DFT results

Within PET-OMat-S (machine-learned potential), rhombohedral Ti4Co7Ge3Si3 (space group R3m) is found to have a formation energy per atom of -0.62 eV atom⁻¹.
monoclinic YScSi2O7 (space group C2) was studied in r²SCAN, where its mean high-frequency relative permittivity equals 3.224 and its mean long-wavelength refractive index equals 1.796.
AlGaNSb (space group Pc) (+1.5% uniaxial strain along [001]) was studied in GGA-PBE, where its mean atomic volume equals 18.8 Å³/atom.
tetragonal lead titanate (space group P4mm) was studied in GGA-PBEsol, where its mean nearest-neighbor separation equals 1.999 Å, its unit cell dimension a equals 3.875 Å and its shortest interatomic distance involving Pb equals 2.509 Å. Experimentally, it has a = 3.904, c = 4.151 Å (tetragonal).
Within PET-OMat-S (machine-learned potential), rhombohedral nickel bromide (space group R-3m) (remark: doubtful: it includes the strain energy of another functional's geometry) is found to have a formation energy per atom of -0.52 eV atom⁻¹. When it is measured, the formation enthalpy is -50.7 kcal/mol, or -0.733 eV/atom (298 K).
cubic Ag2NiSn (space group Fm-3m) was studied in PET-OMat-S (machine-learned potential), where its second-order elastic constant C11 equals 79.37 GPa, its second-order elastic constant C12 equals 100.9 GPa and its second-order elastic constant C44 equals 44.67 GPa.
Within mBJ, Na3MnCPO7 (space group P21/m) is found to have a max. atomic spin moment m_s of 4.592 Bohr magnetons.
CoPb2TeO6 (space group Fm-3m) was studied in GGA-PBE (remark: not the ground state), where its mean atomic volume equals 13.2 Å³/atom. Measurements on it find a volume of 12.82 Å³/atom (diffraction).
Within GGA-PBEsol, rhombohedral Ge3Si3N8 (space group R3) (uniaxial strain ∥ [0001]: +1.5%, transverse dimensions constant) is found to have a calculated lowest direct band-gap energy E_dir of 2.942 eV.
Within LAK, AuSbO2 (space group P3m1) is found to have a calculated lowest direct band-gap energy E_dir of 1.793 eV.
Within GGA-PBEsol, CuAl2-type Zr2Ni (+3% isotropic strain within the (100) plane) is found to have a mean atomic volume of 18.1 Å³/atom. As measured, unstrained Zr2Ni (I4/mcm) has a volume of 18.32 Å³/atom (diffraction).
Within GGA-PBEsol, WMo4 (space group Fmmm) (+3.6% shear strain between [001] and [010]) is found to have a mean nearest-neighbor separation of 2.712 Å, a minimum first-shell distance around W of 2.719 Å and a longest W bond length in the first coordination shell of 2.723 Å.
tetragonal Na2Mg5Sn3 (space group I4/mmm) ((001) in-plane biaxial strain of +2.25%, no out-of-plane cell relaxation) was studied in GGA-PBEsol, where its mean nearest-neighbor separation equals 3.019 Å, its minimum first-shell distance around Mg equals 2.881 Å and its longest Mg bond length in the first coordination shell equals 3.609 Å.
Within r²SCAN, trigonal Ga3Al2BN6 (space group P3m1) is found to have a directionally averaged hole effective mass (harmonic mean) of 0.640 mₑ.
Within GGA-PBEsol, tetragonal Mg2SnTiO6 (space group P4/mmm) is found to have a mean atomic volume of 11.9 Å³/atom.
Within rigid-ion Morse (force field), ilmenite-type magnesium metasilicate (at p = 2.5 GPa) is found to have a mean atomic volume of 9.1 Å³/atom. Experiment gives MgSiO3 (R-3) at ambient pressure a volume of 8.75 Å³/atom (diffraction).
Within GGA-PBE, monoclinic Hf4CoCu (space group C2/m) is found to have a minimum first-shell distance around Cu of 2.811 Å and a longest Cu bond length in the first coordination shell of 3.192 Å.
Within GGA-PBEsol, a sheet of TaTe2 (remark: without LO-TO splitting) is found to have a top zone-centre optical mode of 212 cm^-1.
Within LDA, Sr2TiRuO6 (space group P4/mmm) is found to have a formation energy per atom of -2.94 eV atom⁻¹.
Within PBE+U, monoclinic SrV4O7 (space group C2/c) is found to have a mean atomic volume of 15.9 Å³/atom.
B2 PtAl (space group Pm-3m) was studied in optB88-vdW, where its average DOS within approximately ±0.2 eV of the Fermi level equals 0.327 states/eV per atom and its ⟨v_F⟩ equals 10.45 10⁵ m/s.
Within WC, tetragonal CuIn4 (space group I4/mmm) is found to have an average DOS within approximately ±0.2 eV of the Fermi level of 0.453 states/eV per atom.
Within CHGNet 0.3.0 (machine-learned potential), monoclinic In2V2O3S3 (space group C2) (+0.8% isotropic strain within the (001) plane) is found to have an energy difference ΔE with respect to the unstrained lattice of 0.485 meV per atom and a mean biaxial stress (tension positive) of 0.574 GPa.
Within PET-OMat-S (machine-learned potential), InGaNSb (space group R3m) is found to have a G_H of 21.12 GPa, an E_VRH of 56.68 GPa, a second-order elastic constant C11 of 89.08 GPa, a second-order elastic constant C12 of 49.56 GPa, a second-order elastic constant C13 of 37.45 GPa and a second-order elastic constant C33 of 110.4 GPa.
Within PET-OMat-S (machine-learned potential), monoclinic AgGaSSe (space group Cc) is found to have a formation energy per atom of -0.48 eV atom⁻¹.
1T-PtSe2 (space group P-3m1) (-1.2% biaxial strain in the (0001) plane) was studied in vdW-DF-C09, where its lowest optical phonon frequency at Γ (imaginary shown as negative) equals 166.5 cm^-1.
Sc2GaAlO6 (space group Cm) (-0.5% uniaxial strain along [100]) was studied in GGA-PBEsol, where its mean atomic volume equals 10.5 Å³/atom.
hexagonal PbBeS2 (space group P-6m2) was studied in PET-OMat-S (machine-learned potential) (remark: doubtful: it includes the strain energy of another functional's geometry), where its formation energy per atom equals -0.50 eV atom⁻¹.
Within LDA, rhombohedral Bi2InSbSe6 (space group R3m) is found to have a formation energy per atom of -0.41 eV atom⁻¹.
Within HSE, monoclinic Cd2WMoO8 (space group P2) is found to have a calculated E_g of 3.90 eV.
TiTaCAl (space group R3m) (-3% uniaxial strain along [11-20]) was studied in GGA-PBE, where its mean atomic volume equals 14.1 Å³/atom.
monoclinic WMoO6 (space group P2_1) was studied in LDA, where its calculated E_g equals 1.38 eV.